Computed values

Task: estimate the r2SCAN result for Nb5Te4 in I4/m.
Answer: volume 23.9 Å³ per atom
Experimentally, Nb5Te4 (I4/m) has a volume of 21.63 Å³/atom (diffraction).